{"formula": "In2GaP3", "sg": "I-4m2", "xc": "r²SCANh", "computed band gap [eV]": 1.73}
{"formula": "Cu2CrO2", "sg": "P-3m1", "xc": "PBEsol+U", "remark": "not the ground state", "density of states within about 0.2 eV of the Fermi level [states/eV per atom]": 0.260, "spin polarisation near the Fermi level [%]": 68.91, "largest spin moment on one atom [μB]": 2.832}
{"formula": "MoIr2Ga", "sg": "P4/mmm", "xc": "r2SCAN meta-GGA", "resistivity times mean free path, ρλ (in the basal plane) [10⁻¹⁶ Ω m²]": 12.09, "resistivity times mean free path, ρλ (along c) [10⁻¹⁶ Ω m²]": 12.62}
{"formula": "W3Sn", "sg": "Pm-3n", "xc": "PET-OMat-S (machine-learned potential)", "remark": "without LO-TO splitting", "highest zone-center phonon frequency [cm-1]": 208}
{"formula": "In2Ga4As3NSb2", "sg": "P1", "xc": "HSE06 hybrid DFT", "remark": "doubtful: it includes the strain energy of another functional's geometry", "energy of mixing from InGa2As2Sb and InGa2N2Sb in the Cm structure [meV/atom]": 15.48}
{"formula": "Ta2Sn", "sg": "I4/mmm", "xc": "DFT (PBEsol)", "remark": "without LO-TO splitting", "highest zone-center phonon frequency [cm-1]": 197}
{"formula": "BaMg2P2O8", "sg": "P-3", "xc": "DFT (PBEsol)", "bulk modulus [GPa]": 72}
{"formula": "HfPt4Se9Te", "sg": "P3m1", "xc": "r²SCAN+D3(BJ)", "lattice constant a [Å]": 3.745, "lattice constant c [Å]": 27.55, "density [g/cm³]": 8.915, "mean distance to the nearest neighbour [Å]": 2.556, "shortest distance from Te to its first shell of neighbours [Å]": 2.863, "longest distance from Te to its first shell of neighbours [Å]": 2.863}
{"formula": "RuPt2RhAl2", "sg": "P-4m2", "xc": "DFT (PBEsol)", "computed band gap [eV]": 0.00}
{"formula": "LiHfRhSn", "sg": "F-43m", "xc": "DFT (PBEsol)", "remark": "without LO-TO splitting", "highest zone-center phonon frequency [cm-1]": 395}
{"formula": "ScCdGa", "sg": "P-6m2", "xc": "PET-OMat-S (machine-learned potential)", "volume [Å³/atom]": 20.1}
{"formula": "SrTiP2O8", "sg": "C2/m", "case": "on the lattice of SrHfP2O8", "xc": "SOGGA", "mean electronic relative permittivity": 3.569, "long-wavelength refractive index (mean over directions)": 1.889}
{"formula": "lanthanum fluoroselenide", "sg": "R-3m", "xc": "DFT (PBEsol)", "computed smallest direct gap [eV]": 2.456, "experiment": "LaSeF (P4/nmm): band gap = 2.3 eV (powder, diffuse reflectance)"}
{"formula": "NbCoSi", "sg": "F-43m", "case": "lattice fixed to that of VCoSi", "xc": "DFT-LDA", "largest spin moment on one atom [μB]": 0.000}
{"formula": "Mg2BeCd3Te6", "sg": "P3m1", "xc": "r2SCAN meta-GGA", "volume [Å³/atom]": 32.7}
{"formula": "In3Ga2P4As", "sg": "Imm2", "xc": "SevenNet-0 (machine-learned potential)", "volume [Å³/atom]": 24.6}
{"formula": "HfNb2Si6", "sg": "C222", "xc": "DFT (PBEsol)", "phonon-limited resistivity at 300 K [μΩ cm]": 15.8}
{"formula": "Ru2PtAl3", "sg": "P2/m", "xc": "r²SCAN-L", "density of states within about 0.4 eV of the Fermi level [states/eV per atom]": 0.330}
{"formula": "NaPdO6Br", "sg": "P312", "xc": "SevenNet-0+D3(BJ) (machine-learned potential)", "volume [Å³/atom]": 13.1}
{"formula": "silver(I) dicyanamide", "sg": "Cmcm", "xc": "r²SCAN+D3(BJ)", "computed smallest direct gap [eV]": 3.361}
{"formula": "InGa4P2As3", "sg": "R3m", "case": "(0001) plane strained biaxially by -2.4%", "xc": "DFT (PBEsol)", "volume [Å³/atom]": 21.9}
{"formula": "W", "sg": "Pm-3n", "case": "-1.5% biaxial strain in the (001) plane", "xc": "HSE06 hybrid DFT", "remark": "without LO-TO splitting", "highest zone-center phonon frequency [cm-1]": 267}
{"formula": "ZnAl2Se4", "sg": "I-42m", "xc": "DFT-LDA", "remark": "doubtful: it includes the strain energy of another functional's geometry", "formation energy [eV/atom]": -0.79}
{"formula": "NaCa2SbO", "sg": "P4/mmm", "xc": "DFT (PBEsol)", "remark": "doubtful", "mean electronic relative permittivity": 10.66, "mean lattice thermal conductivity at 300 K [W/(m K)]": 5.107, "lattice thermal conductivity across the c axis at 300 K [W/(m K)]": 5.350, "lattice thermal conductivity along the c axis at 300 K [W/(m K)]": 4.622, "mean lattice thermal conductivity at 300 K with a single isotope of each element [W/(m K)]": 5.160, "long-wavelength refractive index (mean over directions)": 3.266}